DFT results

## HfZr2C2 (C2/c)
DFT (r2SCAN) results
volume per atom: 15.5 Å3/atom

## NaBaGe (Cmcm)
DFT (r2SCAN) results
volume per atom: 35.4 Å3/atom

## Ca$_{3}$SO$_{6}$ (#148)
DFT (r2SCAN) results
volume per atom: 11.2 Å3/atom

## C11b MoGe$_{2}$
DFT (r2SCAN) results
volume per atom: 15.0 Å3/atom
measured: MoGe2 (Pnma): volume = 15.65 Å³/atom (diffraction)

## Fe$_{3}$CoAl$_{4}$ (#139)
DFT (r2SCAN) results
volume per atom: 12.2 Å3/atom

## KNd$_{2}$NbO$_{6}$ (#12)
DFT (r2SCAN) results
volume per atom: 15.2 Å3/atom

## Y$_{6}$CoBi$_{2}$ (#44)
r²SCAN+rVV10 results
volume per atom: 27.8 Å3/atom

## BiRuSe (#14)
r²SCAN+rVV10 results
volume per atom: 20.9 Å3/atom

## Cu$_{2}$InAlTe$_{4}$ (#82)
HSE06+D3 results
volume per atom: 27.6 Å3/atom

## K2NiF4-type Sr$_{2}$CoO$_{4}$
DFT (r2SCAN) results
volume per atom: 12.8 Å3/atom

## LaRhGe2 (Cmcm)
DFT (r2SCAN) results
volume per atom: 20.7 Å3/atom

## TiV$_{3}$C (#62)
DFT (r2SCAN) results
volume per atom: 12.0 Å3/atom